{"compound": "monoclinic CdI6Sr2", "space_group": "No. 12", "method": "PBEsol", "remark": "doubtful: it includes the strain energy of another functional's geometry", "E_form [eV per atom]": -1.5}
{"compound": "monoclinic As2Gd6PSb3", "space_group": "No. 12", "method": "MACE-MPA-0 (machine-learned potential)", "remark": "without LO-TO splitting", "highest optical phonon frequency at Γ [cm^-1]": 219}
{"compound": "orthorhombic K2Rb2SSe", "space_group": "No. 31", "system": "under biaxial strain of -0.5% in the (010) plane", "method": "CAM-B3LYP", "theoretical band gap Eg [eV]": 5.7}
{"compound": "cubic ZrSiO4 (zirconium silicate)", "space_group": "No. 216", "method": "HSE06", "theoretical direct band gap [eV]": 6.411}
{"compound": "TiV2Ga3", "space_group": "Cmmm", "method": "r2SCAN+SOC", "E_form [eV per atom]": -0.4}
{"compound": "Mg4AuAg2", "space_group": "R-3m", "method": "r²SCAN", "room-temperature resistivity [μΩ cm]": 7}
{"compound": "tetragonal AgAlS4Si", "space_group": "No. 82", "method": "M06-HF", "theoretical band gap Eg [eV]": 9.0}
{"compound": "rhombohedral Hg5SeTe4", "space_group": "No. 160", "method": "r²SCAN", "mass per unit volume [g/cm³]": 7.710, "average nearest-neighbour interatomic distance [Å]": 2.794, "a [Å]": 4.598, "lattice parameter c [Å]": 56.20, "⟨dNN⟩ (Hg site, 4-fold coordination) [Å]": 2.815}
{"compound": "tetragonal Br2Cl4MnRb2", "space_group": "No. 139", "system": "with the lattice vectors of K2MnCl4Br2", "method": "PET-OMat-S (machine-learned potential)", "remark": "without LO-TO splitting", "highest optical phonon frequency at Γ [cm^-1]": 332}
{"compound": "rhombohedral CGaW2", "space_group": "No. 160", "method": "HSE06", "remark": "without LO-TO splitting", "highest optical phonon frequency at Γ [cm^-1]": 694}
{"compound": "hexagonal I3NaV", "space_group": "No. 194", "method": "MACE-MPA-0 (machine-learned potential)", "remark": "not the ground state; without LO-TO splitting", "highest optical phonon frequency at Γ [cm^-1]": 231}
{"compound": "trigonal MgS3SeZn3", "space_group": "No. 156", "method": "PET-OMAD-S (machine-learned potential)", "directionally averaged lattice thermal conductivity κL at 300 K [W/mK]": 12.12, "lattice contribution to the thermal conductivity normal to the c axis at 300 K [W/mK]": 13.68, "κL along the c axis at 300 K [W/mK]": 8.979, "lattice thermal conductivity (κxx + κyy + κzz)/3 at 300 K with one isotope per element [W/mK]": 12.58}
{"compound": "trigonal C2Nb3P2Ta", "space_group": "No. 156", "method": "LDA", "N(E) within ~0.2 eV of EF [states/eV per atom]": 0.339}
{"compound": "MgO", "space_group": "P42/mnm", "method": "r²SCAN", "mean atomic volume [Å³ per atom]": 12, "measured": "MgO (Fm-3m): volume = 9.34 Å³/atom (diffraction)"}
{"compound": "trigonal SeSn3Te2", "space_group": "No. 164", "method": "MS1", "E_form [eV per atom]": -0.3}
{"compound": "monoclinic Cd2MgO7Zn4", "space_group": "No. 8", "system": "under biaxial strain of +0.5% in the (001) plane", "method": "PBEsol", "strain energy [meV atom⁻¹]": 0.376, "average in-plane stress (σxx + σyy)/2 (tensile > 0) [GPa]": 1.126}